DFT results

Task: estimate the HSE06 hybrid DFT result for EuO4W (I4_1/a).
Answer: net magnetic moment 1.17 μB/atom

Experimentally, CsNO3 (P31) has a formation enthalpy of -494.2 kJ/mol, or -1.024 eV/atom (II, 298 K).
Task: estimate the revPBE+D3 result for CsNO3 (P3_1).
Answer: formation energy -1.02 eV/atom

As measured, PbPt (P63/mmc) has a volume of 21.49 Å³/atom (diffraction).
Q: What does HSE06 hybrid DFT give for NiAs-type PbPt?
A: The volume is 22.0 Å³/atom.

Q: What does G₀W₀@r2SCAN give for B1 CsF (structure from r2SCAN relaxation)?
A: The calculated least direct gap is 9.38 eV.

In experiments on C2La (I4/mmm), the formation enthalpy is -17 kcal/mol (298 K).
Task: estimate the RPA result for tetragonal C2La (I4/mmm) (structure from r2SCAN relaxation).
Answer: formation energy -0.28 eV/atom

Experiment gives SeZn (F-43m) a band gap of 2.82 eV (zincblende, 0 K).
Q: What does G₀W₀@PBE give for zinc blende SeZn (structure from r2SCAN relaxation)?
A: The calculated least direct gap is 2.47 eV.

Experiment gives AlCu2Mn (Fm-3m) a = 5.947 Å (L21 (Cu2AlMn type), high-temperature form).
Q: What does GGA-PBE give for AlCu2Mn Heusler alloy?
A: The lattice constant a is 5.935 Å.

When SrTe (Fm-3m) is measured, the bulk modulus is 40 GPa (powder, high-pressure X-ray diffraction).
Task: estimate the revPBE+D3 result for NaCl-type SrTe.
Answer: bulk modulus 36 GPa

As measured, ClNaO3 (P213) has a formation enthalpy of -357.7 kJ/mol, or -0.7415 eV/atom (cubic, 298 K).
Task: estimate the PBE0 result for cubic ClNaO3.
Answer: formation energy -0.63 eV/atom

Measurements on Ag5IO6 (R-3c) find a band gap of 1.4 eV (optical).
Task: estimate the evGW0 result for Ag5IO6 (R-3c) (structure from r2SCAN relaxation).
Answer: calculated least direct gap 1.31 eV

Experimentally, I2Mg (P-3m1) has a volume of 34.18 Å³/atom (150 K, diffraction).
Q: What does MACE-MPA-0 (a learned potential that was trained on PBE), at its own relaxed structure and not DFT's give for CdI2-type I2Mg?
A: The volume is 43.6 Å³/atom.

In experiments on FeO3Tb (Pnma), the ordered moment is 4.8 μB (for Fe, 97 K).
Task: estimate the HSE06 hybrid DFT result for orthoferrite FeO3Tb (remark: 4f moments left out).
Answer: spin moment of Fe 3.98 μB

Task: estimate the revPBE result for CCsNS (Pnma) (remark: it relaxed far from the starting structure; from a calculation that gave no moduli).
Answer: elastic constant C11 9.7 GPa, elastic constant C12 1.1 GPa, elastic constant C13 4.7 GPa, elastic constant C33 7.2 GPa, elastic constant C44 1.2 GPa and elastic constant C66 -2.2 GPa

Task: estimate the BLYP result for GdC2 (I4/mmm).
Answer: spin moment of Gd 6.79 μB

Experiment gives NbO2 (I41/a) a C33 of 388 GPa (low-temperature phase (distorted rutile), single crystal, low temperature), a C44 of 94 GPa (low-temperature phase (distorted rutile), single crystal, low temperature) and a C66 of 57 GPa (295 K, ultrasonic velocities).
Task: estimate the r2SCAN+D4 result for alpha-NbO2.
Answer: elastic constant C33 398 GPa, elastic constant C44 91.8 GPa and elastic constant C66 54.4 GPa

In the lab, Nb3Pb (Pm-3n) shows a formation enthalpy of -41.6 kJ/mol (high-temperature direct synthesis calorimetry).
Task: estimate the BLYP result for A15 Nb3Pb.
Answer: formation energy 0.20 eV/atom

In the lab, BeAl2O4 (Pnma) shows a = 9.396, b = 5.471, c = 4.424 Å (298 K, diffraction, on the paper's own axes).
Task: estimate the PBE+D3 result for BeAl2O4 (Pnma).
Answer: lattice constant a 9.432 Å, lattice constant b 5.491 Å and lattice constant c 4.436 Å

Q: What does revPBE give for SmNbO4 (C2/c)?
A: The formation energy is -2.98 eV/atom.

Q: What does RPBE give for Cr2(SO4)3 (R-3) (remark: in its own antiferromagnetic order)?
A: The net magnetic moment is 0.00 μB/atom.

Q: What does DFT-LDA give for CuRb2S4V (Fddd)?
A: The formation energy is -1.08 eV/atom.

In experiments on K2Hg(CN)4 (Fd-3m), the formation enthalpy is -32.2 kJ/mol.
Task: estimate the HSE06+D3 result for K2Hg(CN)4 (Fd-3m).
Answer: formation energy 0.04 eV/atom

When CeFe4P12 (Im-3) is measured, the bulk modulus is 162 GPa (filled skutterudite, high-pressure X-ray diffraction).
Q: What does PET-OMat, Reuss's bound at 300 K, on a structure that the potential relaxed and DFT didn't give for skutterudite CeFe4P12?
A: The bulk modulus is 146 GPa.

Measurements on Sb2Se3 (Pnma) find a band gap of 1.2 eV (300 K).
Task: estimate the r2SCAN+rVV10, corrected for spin-orbit coupling result for orthorhombic Sb2Se3 (Pnma).
Answer: calculated band gap 1.03 eV

Experimentally, B4C (R-3m) has a bulk modulus of 253.7 GPa (298 K).
Task: estimate the rVV10 result for B4C (Cm).
Answer: bulk modulus 236 GPa

Experiment gives N6Sr (Fddd) a static permittivity of 8.3.
Task: estimate the HSEsol result for N6Sr (Fddd).
Answer: static dielectric constant 6.3

Q: What does r2SCAN+rVV10 give for Ba3O15Sr2Ti5 (C2/m)?
A: The lattice constant a is 16.744 Å, the lattice constant b is 5.586 Å, the lattice constant c is 6.842 Å and the cell angle β is 105.80 degrees.

Experiment gives CdS4Tm2 (Fd-3m) an optical gap of 2.4 eV (spinel, approximate, optical absorption).
Task: estimate the PBE0 result for CdS4Tm2 thiospinel (structure from r2SCAN relaxation) (remark: 4f levels left out).
Answer: calculated band gap 2.82 eV

Q: What does HSE06 with spin-orbit coupling give for NaYTe4O10 (P42/nbc) (on the r2SCAN structure)?
A: The calculated least direct gap is 4.46 eV.

When AuEuSb (P63/mmc) is measured, a = 4.671 Å (X-ray diffraction).
Task: estimate the B3LYP result for AuEuSb (P6_3/mmc).
Answer: lattice constant a 4.792 Å and lattice constant c 8.871 Å

When Mn2O4Si (Pnma) is measured, a = 10.599, b = 6.253, c = 4.901 Å (neutron powder diffraction, on the paper's own axes).
Q: What does SCAN give for Mn2O4Si (Pnma)?
A: The lattice constant a is 10.500 Å, the lattice constant b is 6.239 Å and the lattice constant c is 4.880 Å.

Q: What does GGA-PBEsol give for Tl4Nb2S11 (P-1)?
A: The lattice constant a is 7.671 Å, the lattice constant b is 8.820 Å, the lattice constant c is 13.139 Å, the cell angle β is 88.93 degrees and the cell angle γ is 85.92 degrees.

Q: What does revPBE give for α-AlBO4Pb?
A: The bulk modulus is 65 GPa.